Calculated properties

formula & functional & volume [Å³/atom] & experiment \\
\hline
marcasite-type osmium diantimonide & RPBE & 22.4 & volume = 21.26 Å³/atom (diffraction) \\